Simulation summary

crystal	space group	functional	remark	result	observed
Pr2NiO4	Cmce	r²SCAN+U	4f levels left out; 4f moments left out	band gap pressure coefficient -70.4 meV/GPa; calculated slope of E$_{g}$ versus the natural logarithm of volume 10.4 eV; calculated change in the smallest direct energy gap per unit volumetric strain 8.91 eV; volume dependence of the magnetic moment, ∂ln m/∂ln V 0.09; bulk modulus 147 GPa	-
OsNa$_{2}$O$_{4}$	P$\bar{6}$2m, No. 189	DFT-r2SCAN	-	band gap pressure coefficient -6.3 meV/GPa; calculated slope of E$_{g}$ versus the natural logarithm of volume 0.44 eV; calculated change in the smallest direct energy gap per unit volumetric strain 0.17 eV; bulk modulus 70.2 GPa	bulk modulus = 42.8 GPa (hexagonal, powder, 300 K, high-pressure XRD equation of state)